{"compound": "LaY2Co2B2O3", "space_group": "I4/mmm, No. 139", "method": "PBEsol+DMFT", "largest lasting moment of a d shell in the paramagnet [μB]": 0.080, "largest instantaneous moment of a d shell [μB]": 1.341, "mass enhancement of the quasiparticles": 1.101}
{"compound": "ScBr2I", "space_group": "P63/mmc, No. 194", "method": "TASK", "density of states within about 0.2 eV of the Fermi level [states/eV per atom]": 0.747}
{"compound": "infinite-layer LaNiO2", "method": "DFT (PBEsol)", "density of states within about 0.2 eV of the Fermi level [states/eV per atom]": 0.316, "mean Fermi velocity [10⁵ m/s]": 4.861, "spin polarisation near the Fermi level [%]": -8.76, "shear modulus (Hill average) [GPa]": 76.25, "Young's modulus (Hill average) [GPa]": 198.9, "elastic constant C11 [GPa]": 337.3}
{"compound": "NaO2Br", "space_group": "C2/c, No. 15", "method": "DFT (PBEsol)", "volume [Å³/atom]": 15.5}
{"compound": "K2Tl3", "space_group": "I4/mmm, No. 139", "method": "DFT (PBEsol)", "volume [Å³/atom]": 38.1}
{"compound": "Fe4Ni2GaSn", "space_group": "P-4m2", "method": "SevenNet-l3i5 (machine-learned potential)", "remark": "doubtful: it relaxed to a cell whose proportions differ from the given one's by over 8%", "lowest optical phonon at the zone centre (negative if imaginary) [cm⁻¹]": 90.71}
{"compound": "InSbF6", "space_group": "C2/m", "system": "+3% uniaxial strain along [100], other dimensions held", "method": "hybrid DFT (HSE06)", "mean distance to the nearest neighbour [Å]": 2.102, "shortest distance from In to its first shell of neighbours [Å]": 2.086, "longest distance from In to its first shell of neighbours [Å]": 2.102}
{"compound": "MgFeCl6", "space_group": "R-3, No. 148", "system": "spin-paired calculation", "method": "DFT (PBEsol)", "volume [Å³/atom]": 19.6}
{"compound": "TiPt2S3Se3", "space_group": "P3m1", "system": "-0.8% biaxial strain in the (0001) plane", "method": "HSEsol", "calculated smallest direct gap [eV]": 0.851}
{"compound": "MnFe3Al2", "space_group": "P-3m1, No. 164", "method": "DFT (r2SCAN)", "energy of formation [eV/atom]": -0.08}
{"compound": "Cd3HgS3Se", "space_group": "Amm2, No. 38", "method": "hybrid DFT (HSE06)", "calculated smallest direct gap [eV]": 1.355, "hole mass (harmonic mean over directions) [m_e]": 0.323}
{"compound": "CuSn6Sb2", "space_group": "P-62m", "method": "DFT (PBEsol)", "energy of formation [eV/atom]": 0.04}
{"compound": "CaN6", "space_group": "Fddd, No. 70", "system": "(100) biaxial strain, ε = -3.6%", "method": "hybrid DFT (HSE06)", "calculated smallest direct gap [eV]": 4.585, "energy relative to the unstrained cell [meV/atom]": 9.759, "mean in-plane stress, positive in tension [GPa]": -3.024}
{"compound": "Ru2Ir9Co", "space_group": "P4/mmm, No. 123", "system": "(100) biaxial strain, ε = -1%", "method": "DFT (PBEsol)", "remark": "doubtful", "largest spin moment on one atom [μB]": 0.460}
{"compound": "antimony pentachloride", "space_group": "P21/c, No. 14", "system": "pressurized to 1 GPa", "method": "r2SCAN+D4", "hole mass (harmonic mean over directions) [m_e]": 2.115}
{"compound": "BiInSb2Te6", "space_group": "C2, No. 5", "system": "ordered Imm2 structure with 42% unlike-atom pairs", "method": "DFT (PBEsol)", "density of states within about 0.4 eV of the Fermi level [states/eV per atom]": 0.448, "energy relative to the Imm2 order with 67% unlike pairs [meV/atom]": -2.876}
{"compound": "ordered MnS0.5Se0.5", "space_group": "I41/amd, No. 141", "method": "TM", "remark": "not the ground state", "net moment [μB/atom]": 2.43}
{"compound": "Pt6InGe", "space_group": "Fmmm", "method": "DFT (r2SCAN)", "density [g/cm³]": 17.80, "mean distance to the nearest neighbour [Å]": 2.794, "lattice constant a [Å]": 5.695, "lattice constant b [Å]": 7.756, "lattice constant c [Å]": 11.47, "mean distance from the Pt site to its 10 nearest neighbours [Å]": 2.811}
{"compound": "BaHgAsF", "space_group": "P4/nmm, No. 129", "system": "pressurized to 3 GPa", "method": "vdW-DF3-opt2", "volume [Å³/atom]": 21.8}
{"compound": "Cr2VNb2N5", "space_group": "P-1, No. 2", "system": "P-1 ordered phase", "method": "hybrid DFT (HSE06)", "net moment [μB/atom]": 0.70}
{"compound": "Be2Cd3S4Te", "space_group": "R3m, No. 160", "method": "DFT (r2SCAN)", "mean electron mass [m_e]": 0.22}
{"compound": "Fe5Zn2Si", "space_group": "Cmmm, No. 65", "method": "PET-OMat-S (machine-learned potential)", "remark": "not the ground state", "energy of formation [eV/atom]": -0.12}
{"compound": "CsCoBr3", "space_group": "P63/mmc, No. 194", "method": "MACE-MPA-0 (machine-learned potential)", "remark": "without LO-TO splitting", "top optical phonon [cm-1]": 184}
{"compound": "Co3Ni5", "space_group": "Pmm2", "method": "EAM (force field)", "remark": "without LO-TO splitting", "top optical phonon [cm-1]": 314}
{"compound": "TiNi3", "space_group": "Pmmn", "method": "MEAM (force field)", "volume [Å³/atom]": 12.1, "measured": "TiNi3 (P63/mmc): volume 11.67 Å³/atom (diffraction)"}
{"compound": "K2AgAsSeS3", "space_group": "Cm, No. 8", "method": "DFT (PBEsol)", "remark": "doubtful", "hole mass (harmonic mean over directions) [m_e]": 1.488}
{"compound": "Ca4NiAu3", "space_group": "Pmm2, No. 25", "system": "keeping the Ca4NiCu3 lattice", "method": "DFT (PBEsol)", "mean distance to the nearest neighbour [Å]": 2.795, "mean distance from the Au site to its 2 nearest neighbours [Å]": 2.674}
{"compound": "Ni2BC", "space_group": "Pm, No. 6", "method": "DFT (PBEsol)", "density of states within about 0.4 eV of the Fermi level [states/eV per atom]": 0.494}
{"compound": "Zn2SeO", "space_group": "P-4m2, No. 115", "method": "hybrid DFT (HSE06)", "energy of formation [eV/atom]": -1.06}
{"compound": "UAsTe", "space_group": "I4/mmm", "method": "N12-SX", "largest spin moment on one atom [μB]": 1.984, "measured": "ordered moment 1.29 μB (for U, neutron diffraction)"}
{"compound": "ilmenite-type LN", "space_group": "R-3, No. 148", "system": "ε = +2.25% along [1-100], all other strain components zero", "method": "hybrid DFT (HSE06)", "calculated band gap [eV]": 5.52, "measured": "LiNbO3 (R3c): optical gap 3.72 eV (single crystal, undoped)"}
{"compound": "CaCdTi4O8", "space_group": "Amm2, No. 38", "method": "MACE-MPA-0 (machine-learned potential)", "energy of formation [eV/atom]": -2.82}